[r²SCAN] Zr6Co5Bi6 in P-4m2: V/N = 20.7 Å³ per atom
[r2SCAN+U] RhTiVO₆ in P4₂nm, tetragonal: V/N = 10.2 Å³ per atom
[r²SCAN] cubic antiperovskite La₃AlN: V/N = 26.5 Å³ per atom
[r²SCAN] NaCa₂CoN₃ in Cmcm, orthorhombic: V/N = 14.9 Å³ per atom
[r2SCAN+D4] Bi₂O₃ in P4̄, tetragonal: V/N = 17.1 Å³ per atom [experiment: Bi2O3 (P-421c): volume = 16.91 Å³/atom (diffraction)]
[r2SCAN+rVV10] WB2S4 in P-6m2: V/N = 16.8 Å³ per atom
[r²SCAN] Cs₂In₂O₃(O₂) in C2, monoclinic: V/N = 21.0 Å³ per atom
[r²SCAN] Hf₂NbCo₃ in R3̄m, rhombohedral: V/N = 15.0 Å³ per atom
[r2SCAN+rVV10] Hg₃ZnF₄ in P2₁/c, monoclinic: V/N = 16.1 Å³ per atom
[r²SCAN] SrY₄Si₃O₁₃ in P2₁/m, monoclinic: V/N = 12.7 Å³ per atom
[r²SCAN] Ti₈Al₂SbN₄ in Pmm2, orthorhombic, NM calculation: V/N = 14.1 Å³ per atom
[r²SCAN] Ge2TaMoN5 in P-6m2: V/N = 11.4 Å³ per atom
[r²SCAN] Rb₂SrTa₂O₇ in I4/mmm, tetragonal: V/N = 15.0 Å³ per atom
[r²SCAN] Sc₆PtCd in F4₁32, cubic: V/N = 21.3 Å³ per atom
[HSEsol] NaLaCdTeO₆ in Pc, monoclinic: V/N = 12.8 Å³ per atom
[r²SCAN] ScGaO₃ in P6₃cm, hexagonal: V/N = 10.9 Å³ per atom